First-principles data

When an atomically thin sheet of CuCl₂ (+1.2% uniaxial strain in its plane, at right angles to a shortest lattice vector) is calculated with DFT-r2SCAN, the magnetization M is 0.3 μB/atom.
We ran DFT-PBEsol on tetragonal SrVMnP₂ in I-4m2 (remark: doubtful) and found that its magnetization M is 0.3 μB/atom.
We ran DFT-PBEsol on trigonal Ru₅Ir₂Si₂Ge₂ in P3m1 and found that its magnetization M is 0.1 μB/atom.
When monoclinic ScVTa₂O₈ in P2 (+1.5% biaxial strain in the (001) plane) is calculated with DFT-r2SCAN, the magnetization M is 0.2 μB/atom.
When tetragonal Rb₂MnH₄ in I4/mmm is calculated with DFT-PBEsol (remark: not the ground state), the magnetization M is 0.6 μB/atom.
When Cs2NaMnH6 in P-3m1 (-3% biaxial strain in the (0001) plane) is calculated with B1WC, the magnetization M is 0.2 μB/atom.
We ran HSE06+D3(BJ) on orthorhombic ErSeI in Pmmn (remark: not the ground state) and found that its magnetization M is 1.0 μB/atom.
When cubic BaSrLuFeO₆ in F-43m is calculated with DFT-r2SCAN, the magnetization M is 0.3 μB/atom.
When tetragonal Co₅AlCu in I4mm (-0.8% biaxial strain in the (001) plane) is calculated with DFT-PBEsol, the magnetization M is 0.9 μB/atom.
When rhombohedral MnPtTe in R3m (-1% uniaxial strain along [1-100]) is calculated with DFT-HSE06, the magnetization M is 0.0 μB/atom.
We ran DFT-HSE06 on EuHCl in P4/nmm (+1% uniaxial strain along [110]) and found that its magnetization M is 2.3 μB/atom.
When double perovskite Ba₂MoNiO₆ is calculated with DFT-r2SCAN (remark: not the ground state), the magnetization M is 0.2 μB/atom.
When monoclinic Pd₃CoPtNi₅ in Pm (-1.5% biaxial strain in the (001) plane) is calculated with DFT-PBEsol, the magnetization M is 0.6 μB/atom.
When rhombohedral H₄MnAs₃NS₆ in R3 is calculated with r²SCAN+rVV10, the magnetization M is 0.3 μB/atom.
When Hf2VS2Se4 in P-3m1 (+0.8% uniaxial strain along [0001]) is calculated with rVV10, the magnetization M is 0.1 μB/atom.
As measured, unstrained MnGe (cubic B20 (FeSi type), P213) has a saturation moment per atom of 1 μB (ceramic, high-field magnetisation). When B20-type MnGe (+3% uniaxial strain along [001], other dimensions held) is calculated with HSE12s, the magnetization M is 1.6 μB/atom.
We ran DFT-PBEsol on rhombohedral CoNi₄ in R-3m (+2.4% uniaxial strain along [0001], other dimensions held) and found that its magnetization M is 0.8 μB/atom.
We ran vdW-DF-cx on monoclinic LiFeI₄ in P2/m (spins ferromagnetic) and found that its magnetization M is 0.7 μB/atom.
When tetragonal ordered MnAl₀.₅Ga₀.₅ in P4/mmm is calculated with DFT-r2SCAN, the magnetization M is 1.3 μB/atom.
When cubic Fe₄CoRh in F-43m is calculated with DFT-PBEsol, the magnetization M is 1.6 μB/atom.
When LiGaMn2O6 in R3 (spins alternating (0001) planes) is calculated with DFT-PBEsol, the magnetization M is 0.0 μB/atom.
We ran DFT-r2SCAN on trigonal Mn₆Al₂O in P-3m1 and found that its magnetization M is 2.3 μB/atom.
When orthorhombic CrPSiO in Pmc2₁ (spins up-up-down-down) is calculated with DFT-r2SCAN, the magnetization M is 0.0 μB/atom.
When rhombohedral SnB₂VO₆ in R-3 (-2.4% uniaxial strain along [0001]) is calculated with OFR2, the magnetization M is 0.1 μB/atom.